Computed values

With PBEsol0, we obtain for Zn5STe4 (R3m) a theoretical E_g (direct) of 2.071 eV.

Calculations on alpha-NaFeO2-type potassium bismuth sulfide with r²SCAN yield a theoretical E_g (direct) of 2.103 eV. In experiments on KBiS2 (alloy, Fm-3m), the band gap is 1.23 eV (diffuse reflectance).

Calculations on monoclinic Ge₄SSe₂Te (Pm) (uniaxially strained by +1.5% along [100], zero transverse strain) with DFT-LDA yield a theoretical E_g (direct) of 0.834 eV.

With HSE, we obtain for rhombohedral ordered PbS₀.₅Se₀.₅ (R3̄m) a theoretical E_g (direct) of 0.952 eV. In the lab, PbS0.5Se0.5 (alloy, Fm-3m) shows a band gap of 0.33 eV (300 K).

With DFT-LDA, we obtain for tetragonal InGa₃Al₂N₆ (P4̄m2) (ε_biax = -2.25% in the (110) plane, all other strains zero) a theoretical E_g (direct) of 1.736 eV.

With GGA-PBEsol, we obtain for rhombohedral SnSi₅C₄Ge₂ (R3) a theoretical E_g (direct) of 0.617 eV.

With PBE0, we obtain for ilmenite-type MgSnO3 (R-3) a theoretical E_g (direct) of 5.135 eV.

With HSE, we obtain for a 2D sheet of Sc₂SeTe₂ (+1% in-plane uniaxial strain perpendicular to the shortest lattice vector) a theoretical E_g (direct) of 1.993 eV.

Calculations on trigonal ordered MgSe₀.₂₅Te₀.₇₅ (P3m1) (ε_biax = +1.5% in the (0001) plane, all other strains zero) with r²SCAN+rVV10 yield a theoretical E_g (direct) of 2.449 eV.

With PBE0@PBE, we obtain for tetragonal silver chloride (AgCl) (I4₁/amd) a theoretical E_g (direct) of 3.959 eV. Experimentally, AgCl (Fm-3m) has a smallest direct gap of 5.15 eV.

Calculations on cubic spinel germanium nitride with HSE yield a theoretical E_g (direct) of 3.250 eV.

With HSE, we obtain for a 2D sheet of tin disulfide (SnS₂) a theoretical E_g (direct) of 2.040 eV.

With r²SCAN, we obtain for antifluorite Mg2Ge (Fm-3m) a theoretical E_g (direct) of 1.686 eV. Experiment gives it a smallest direct gap of 1.64 eV.

With DFT-LDA, we obtain for cubic Ca₄GeBr₄ (P4̄3m) a theoretical E_g (direct) of 0.340 eV.

With PBE0@PBE, we obtain for Ba2BiTaO6 (R-3) a theoretical E_g (direct) of 4.486 eV. In the lab, Ba2BiTaO6 (R-3) shows a band gap of 3.2 eV (film, 40 nm, optical absorption).

With HSE06+D3(BJ), we obtain for Mg4SnGeSi2N8 (P1) (+2% uniaxial strain along [001], other dimensions held) a theoretical E_g (direct) of 4.051 eV.

With HSE, we obtain for cubic germanium tetraiodide (GeI₄) (P4̄3m) a theoretical E_g (direct) of 1.992 eV.

Calculations on trigonal Ge₂As₂Te₅ (P3̄m1) with HSE06@PBE yield a theoretical E_g (direct) of 0.619 eV.

With PBE+D3(BJ), we obtain for trigonal ordered In₀.₂₅Ga₀.₇₅S (P3m1) a theoretical E_g (direct) of 1.220 eV.

Calculations on layered hexagonal aluminum nitride with HSE yield a theoretical E_g (direct) of 4.556 eV. In experiments on AlN (F-43m), the smallest direct gap is 5.93 eV (film, spectroscopic ellipsometry).

Calculations on trigonal ordered Ga₀.₅Al₀.₅N (P3m1) (under biaxial strain of +1.5% in the (112̄0) plane) with HSE06@PBE yield a theoretical E_g (direct) of 3.680 eV.

Calculations on tetragonal Ga₃B₂N₅ (I4̄m2) with LAK yield a theoretical E_g (direct) of 3.567 eV.

Calculations on orthorhombic PbGeS₂ (Pmc2₁) with PBE0@PBE yield a theoretical E_g (direct) of 2.402 eV.

With GGA-PBEsol, we obtain for a 2D sheet of ZnGeCl₆ (with the lattice vectors of CdGeCl₆) a theoretical E_g (direct) of 2.655 eV.